crystal & space group & system & expt. & theory & remark & result \\
\hline
Cu$_{2}$SnS$_{3}$ & Cm, #8 & +1% uniaxial strain along [100] & - & SevenNet-l3i5 (machine-learned potential) & - & energy difference ΔE with respect to the unstrained lattice 0.347 meV/atom; applied uniaxial stress (σ > 0 for tension) 0.541 GPa \\
ZrTi2N3 & I4/mmm & - & - & PET-MAD-S 1.6 (machine-learned potential) & - & average volume per atom 10.6 Å³ per atom \\
SbB$_{2}$N$_{3}$ & P-3m1, #164 & - & - & DFT-LDA & doubtful: it includes the strain energy of another functional's geometry & heat of formation -0.10 eV atom⁻¹ \\
InAlBN$_{3}$ & P3m1, #156 & - & - & r2SCAN meta-GGA & - & length of lattice vector a 3.079 angstrom; c 7.709 angstrom; calculated density 5.107 g/cm3; mean nearest-neighbor separation 1.756 angstrom \\
EuMg$_{2}$Bi$_{2}$ & P-3m1, #164 & - & saturation moment per atom 1.36 μB (trigonal CaAl2Si2-type, single crystal, 2 K, SQUID magnetometry) & DFT (PBEsol) & - & total magnetic moment per atom 1.40 μ_B/atom \\
MgSiO$_{3}$ & C2/m, #12 & +2% biaxial strain in the (001) plane & unstrained MgSiO3 (enstatite, Pbca): band gap 8.8 eV (300 K, normal-incidence specular reflectance) & PBE0@PBE & - & calculated lowest direct band-gap energy E$_{dir}$ 7.008 eV \\
Ga$_{2}$TeSe & R3m, #160 & - & GaTe0.5Se0.5 (alloy, monoclinic, C2/m): band gap 1.8 eV (nanostructure, photoluminescence) & PBE+D3(BJ) & - & calculated lowest direct band-gap energy E$_{dir}$ 0.293 eV \\
SbVSe4 & P63/mmc & -2.4% biaxial strain in the (0001) plane & - & PBE+D3(BJ) & - & length of lattice vector a 3.450 angstrom; c 25.18 angstrom; calculated density 6.253 g/cm3; mean nearest-neighbor separation 2.642 angstrom; shortest bond length from V to its first coordination sphere 2.505 angstrom; longest V–X distance (X = first-shell neighbor) 2.505 angstrom \\